DFT results

Experimentally, unstrained LiO (P63/mmc) has an optical gap of 3.0 eV (powder, 295 K, UV/Vis diffuse reflectance). hexagonal LiO (P63/mmc) (+1% uniaxial strain along [11-20]) was studied in GW (G0W0@PBE), where its calculated minimum vertical band gap equals 5.319 eV.
Within WC, a sheet of Sn<sub>2</sub>TiS<sub>3</sub>Se<sub>3</sub> is found to have a calculated electronic band gap of 0.00 eV.
VTa<sub>2</sub>FeO<sub>8</sub> (Imm2, #44) was studied in PBE+U, where its volume equals 11.5 Å³/atom.
FeCoNi (I4mm) was studied in PBE, where its density of states at the Fermi energy equals 1.255 states/eV per atom, its Fermi velocity averaged over the Fermi surface equals 2.408 10⁵ m/s, its spin polarization ratio near the Fermi energy equals -74.33 % and its maximum atom-resolved spin moment equals 2.610 Bohr magnetons.
Within MACE-MPA-0 (machine-learned potential), SiGe (Pmma, #51) (+5.4% shear, axes [010] and [100]) is found to have a strain energy per atom of 6.074 meV/atom and a σ<sub>shear</sub> of 1.644 GPa.
Cd2HgZnTe4 (P3m1) (P3m1 order with 30% unlike pairs) was studied in SevenNet-l3i5 (machine-learned potential), where its θ<sub>D</sub> from elastic constants equals 148.7 K.
Within PBE, NiPtCo<sub>2</sub> (Cmmm, #65) (under uniaxial strain of -2.25% in the [001] direction) is found to have a magnetic moment per atom of 1.11 μB/atom.
Mn<sub>4</sub>Ni<sub>3</sub>CaO<sub>12</sub> (Im-3, #204) was studied in PBE+U, where its volume equals 9.8 Å³/atom.
A sheet of SnS (on the lattice of SnSe) was studied in PBEsol, where its effective mass of electrons equals 0.19 m_e.
IrNiSr<sub>3</sub>O<sub>6</sub> (R-3c, #167) was studied in r2SCAN, where its magnetic moment per atom equals 0.27 μB/atom.
Experiment gives Al2SiO5 (Pnma) a band gap of 9.1 eV (single crystal, XPS valence edge plus core-level electron energy loss onset). Al<sub>2</sub>SiO<sub>5</sub> (Cmcm, #63) was studied in HSE06@PBE, where its calculated electronic band gap equals 7.66 eV.
K2NiF4-type TiSr<sub>2</sub>O<sub>4</sub> (under 2 GPa) was studied in RPBE, where its calculated minimum vertical band gap equals 2.256 eV.
Within LDA, Pd<sub>3</sub>CoHf<sub>2</sub>Si<sub>4</sub> (C222, #21) (remark: doubtful: the smearing may have much effect on the result) is found to have a D(E) averaged from about 0.2 eV below to about 0.2 eV above E<sub>F</sub> of 0.631 states/eV per atom and a maximum atom-resolved spin moment of 0.001 Bohr magnetons.
Within PBE, CoMnSr<sub>2</sub>O<sub>6</sub> (P4/mmm, #123) ((110) plane strained biaxially by -1.5%, remaining dimensions unchanged) is found to have a magnetic moment per atom of 0.53 μB/atom.
Within PBEsol, Co<sub>4</sub>Fe (I4/mmm, #139) (under uniaxial strain of -2% in the [100] direction) is found to have a D(E) averaged from about 0.2 eV below to about 0.2 eV above E<sub>F</sub> of 0.967 states/eV per atom, a spin polarization ratio near the Fermi energy of -57.63 %, a maximum atom-resolved spin moment of 2.401 Bohr magnetons, a strain energy per atom of 4.589 meV/atom and a uniaxial tensile stress (negative in compression) of -7.107 GPa.
Within vdW-DF2, AlNaCs<sub>2</sub>Cl<sub>6</sub> (Fm-3m, #225) is found to have a bulk modulus K of 26 GPa.